Crystal, Symmetry, Case, Functional, Remark, Result, experiment
silicon oxide phosphate, R3̄, -, DFT-HSE06, -, calculated smallest valence-to-conduction band separation at the same k-point 7.89 eV, -
KMn3O6, C2/m, -, r²SCAN+U, -, bulk modulus 65 GPa, -
half-Heusler LiAlSi, -, -, DFT-r2SCAN, -, enthalpy of formation -0.25 eV per atom, -
Ba8 Bi4 O17 (4 0 1̄) surface, Cm, -, DFT-r2SCAN, may be polar, surface energy per unit area 0.63 J/m2, -
C1 Co3 Ge1 La1, P6/mmm, -, DFT-r2SCAN, -, enthalpy of formation -0.20 eV per atom, -
O6 Si2 V1, C2/c, -, DFT (HSE06), -, HSE06 starting-point band gap for G0W0 2.64 eV, -
As1 Cu1 Ge1 Hf1 (1 1 2) surface, P4/nmm, -, DFT-r2SCAN, -, surface energy per unit area 1.23 J/m2, -
Mn3 Nb6 O11, P3̄m1, -, DFT-r2SCAN, -, calculated band-gap energy 0.59 eV, -
Cu1 Gd2 O14 S2 Te2, P1̄, -, r²SCAN+U, -, bulk modulus 56 GPa, -
AsSeS, C2/m, -, r²SCAN+rVV10, -, calculated density 4.55 g/cm3; E_compound − E_competing phases 108 meV/atom; cohesive energy 2.97 eV per atom, -
covellite copper(II) sulfide, P6₃/mmc, -, "the RPA on a reaction (on r²SCAN's orbitals, with some energies from r²SCAN)", from its rivals, average potential for lithium uptake down to 0.05 V in the random phase approximation 1.66 V, -
Mn2 Ra1 Sb2, P3̄m1, -, DFT-HSE06, -, calculated smallest valence-to-conduction band separation at the same k-point 1.55 eV, -
Magnéli phase V5O9, P-1, -, DFT-HSE06, -, calculated smallest valence-to-conduction band separation at the same k-point 0.82 eV, band gap 0.2 eV
Ge2 Ti3, P4/mbm, -, DFT-r2SCAN, -, calculated density 5.99 g/cm3; E_compound − E_competing phases 46 meV/atom; cohesive energy 5.05 eV per atom; total DOS at the Fermi energy 0.71 per eV per atom, -
ε-Ag₃Sn (1 0 0) surface, -, -, DFT-r2SCAN, -, surface energy per unit area 0.71 J/m2, -
YRh3B2, P6/mmm, -, DFT-r2SCAN, -, calculated density 8.87 g/cm3; E_compound − E_competing phases 2 meV/atom; cohesive energy 6.24 eV per atom; total DOS at the Fermi energy 0.36 per eV per atom, -
L21 Rh₂MnSn, -, -, DFT-r2SCAN, -, elastic shear modulus 69 GPa; modulus of elasticity in tension 185 GPa, -
manganese(III) fluoride, C2/c, -, r²SCAN+U, -, highest magnetic moment on any atom 3.31 μB; magnetization 0.92 T; magnetic energy difference ΔE = E_other − EFM (lowest-energy other order) 8 meV per magnetic atom, "ordered moment 4 μB (monoclinic, for Mn, neutron diffraction)"
Ca1 Si1 Sr1 (0 0 1) surface, Pnma, -, DFT-r2SCAN, -, surface energy per unit area 0.70 J/m2, -
strontium magnesium fluoride, Cmc2₁, -, an optimally tuned hybrid (PBE-based), -, optimally tuned short-range exact-exchange fraction 45.8 %; second central moment of the Wannier function used in the tuning procedure 0.62 Å², -
C3 Hf2 Mo2, R3̄m, -, DFT-r2SCAN, -, calculated density 11.19 g/cm3; E_compound − E_competing phases 42 meV/atom; cohesive energy 7.32 eV per atom; total DOS at the Fermi energy 0.37 per eV per atom, -
ordered Zr₀.₂Ti₀.₈Be, P4/mmm, -, DFT-r2SCAN, -, enthalpy of formation -0.14 eV per atom, -
Cd1 In1 Sb1 Te1, R3m, -, r²SCAN+rVV10, -, elastic shear modulus 18 GPa; modulus of elasticity in tension 47 GPa, -
La3Ge, P42/n, (111) surface, DFT-PBEsol, -, surface energy per unit area 0.96 J/m2, -
wurtzite gallium nitride, P6₃mc, -, r²SCAN+rVV10, -, enthalpy of formation -0.71 eV per atom, "formation enthalpy -130 kJ/mol, or -0.67 eV per atom (a quantity whose measured values have been debated)"
Al3 C4 Y5 (3 1 2̄) surface, C2/m, -, DFT-r2SCAN, -, surface energy per unit area 0.98 J/m2, -
Ba1 F6 V1, P1̄, -, r²SCAN+U, the magnetic order is undecided, magnetization M 0.12 μB/atom, -
GaIr2O6, P42/mnm, -, DFT-r2SCAN, -, V/N 10.4 A^3/atom, -
thallium indium diselenide, R3̄m, -, r²SCAN+rVV10, -, calculated density 7.42 g/cm3; E_compound − E_competing phases 16 meV/atom; cohesive energy 3.25 eV per atom, "TlInSe2 (tetragonal, I4/mcm): density 7.18 g/cm³ (single crystal, 293 K)"
Bi1 Ga1 O3, Pnma, spin polarization neglected, r²SCAN+U, -, enthalpy of formation -1.72 eV per atom, -
orthorhombic perovskite calcium hafnate, -, -, "G0W0@r²SCAN, before the exciton", -, "calculated QP gap Eg (G₀W₀, no e–h interaction) 6.89 eV", -
P5 Sc1, P2₁/m, -, r²SCAN+rVV10, -, bulk modulus 75 GPa, -